{"formula": "Rh3ReAs4", "sg": "Pm", "xc": "r2SCAN+SOC", "electronic DOS in a window of about ±0.2 eV centered on the Fermi energy [states/eV per atom]": 0.480}
{"formula": "Y2GeC", "sg": "P63/mmc", "xc": "r2SCAN+SOC", "electronic DOS in a window of about ±0.2 eV centered on the Fermi energy [states/eV per atom]": 0.195}
{"formula": "NiPt", "sg": "Amm2, no. 38", "xc": "PBEsol+SOC", "electronic DOS in a window of about ±0.2 eV centered on the Fermi energy [states/eV per atom]": 1.713, "largest on-site spin moment [μ_B]": 0.752, "highest atom-resolved orbital moment m_L in absolute value [μ_B]": 0.105, "expt.": "Ni0.5Pt0.5 (alloy, Fm-3m): ordered moment 0.28 μB (for Ni, magnetic diffuse neutron scattering)"}
{"formula": "TaAl8", "sg": "I4/mmm", "case": "on the lattice of CrAl8", "xc": "GGA-PBEsol", "electronic DOS in a window of about ±0.2 eV centered on the Fermi energy [states/eV per atom]": 0.535}
{"formula": "Pt", "sg": "R-3m, no. 166", "xc": "r2SCAN+SOC", "electronic DOS in a window of about ±0.2 eV centered on the Fermi energy [states/eV per atom]": 1.578, "average v_F [10⁵ m/s]": 3.541}
{"formula": "Li2BaCd2Ge2", "sg": "R-3m", "case": "-1% uniaxial strain along [1-100]", "xc": "AM05", "electronic DOS in a window of about ±0.2 eV centered on the Fermi energy [states/eV per atom]": 0.258}
{"formula": "USbTe", "sg": "I4/mmm, no. 139", "xc": "GGA-PBEsol", "electronic DOS in a window of about ±0.2 eV centered on the Fermi energy [states/eV per atom]": 2.612, "spin polarization ratio near the Fermi energy [%]": 88.88, "G_VRH [GPa]": 39.04, "Young's modulus (Voigt–Reuss–Hill average) [GPa]": 99.64, "elastic tensor component C11 [GPa]": 121.8, "elastic tensor component C12 [GPa]": 78.58}
{"formula": "fluorite-type CoSi2", "sg": "Fm-3m, no. 225", "xc": "r²SCAN", "electronic DOS in a window of about ±0.2 eV centered on the Fermi energy [states/eV per atom]": 0.322, "average v_F [10⁵ m/s]": 7.920, "G_VRH [GPa]": 78.04, "Young's modulus (Voigt–Reuss–Hill average) [GPa]": 207.1, "elastic tensor component C11 [GPa]": 270.2, "elastic tensor component C12 [GPa]": 164.1, "expt.": "Young's modulus 160 GPa, C11 225 GPa (single crystal, 298 K, ultrasonic), C12 138 GPa (single crystal, 298 K, ultrasonic)"}
{"formula": "Hf3NbN", "sg": "Pm-3m", "xc": "r2SCAN+rVV10", "electronic DOS in a window of about ±0.2 eV centered on the Fermi energy [states/eV per atom]": 0.508}
{"formula": "Ta2MoOs", "sg": "Fm-3m, no. 225", "case": "in the unit cell of Ta2MoFe", "xc": "LDA", "electronic DOS in a window of about ±0.2 eV centered on the Fermi energy [states/eV per atom]": 0.305, "average v_F [10⁵ m/s]": 5.162}
{"formula": "La2Ir3CuGa4", "sg": "P-4m2, no. 115", "case": "(110) biaxial strain, ε = -2%", "xc": "HSE06", "electronic DOS in a window of about ±0.2 eV centered on the Fermi energy [states/eV per atom]": 0.595, "average in-plane stress (tensile positive) [GPa]": 0.069}
{"formula": "La2Li3AlGe4", "sg": "P-4m2, no. 115", "case": "in the unit cell of La2Li3AlSn4", "xc": "PBEsol+D3", "electronic DOS in a window of about ±0.2 eV centered on the Fermi energy [states/eV per atom]": 0.178}
{"formula": "SnSb3", "sg": "R-3m", "xc": "GGA-PBEsol", "electronic DOS in a window of about ±0.2 eV centered on the Fermi energy [states/eV per atom]": 0.381}
{"formula": "Ca2TaO3", "sg": "Immm, no. 71", "case": "at 16 gigapascals", "xc": "WC", "electronic DOS in a window of about ±0.2 eV centered on the Fermi energy [states/eV per atom]": 0.345}
{"formula": "Mo4Zr", "sg": "I4/m", "xc": "SG4", "electronic DOS in a window of about ±0.2 eV centered on the Fermi energy [states/eV per atom]": 0.547}
{"formula": "MnS2", "sg": "Fmm2, no. 42", "xc": "rev-vdW-DF2+SOC", "electronic DOS in a window of about ±0.2 eV centered on the Fermi energy [states/eV per atom]": 0.547, "largest on-site spin moment [μ_B]": 1.157, "highest atom-resolved orbital moment m_L in absolute value [μ_B]": 0.008, "expt.": "MnS2 (Pa-3): ordered moment 5 μB (for Mn, 4.2 K)"}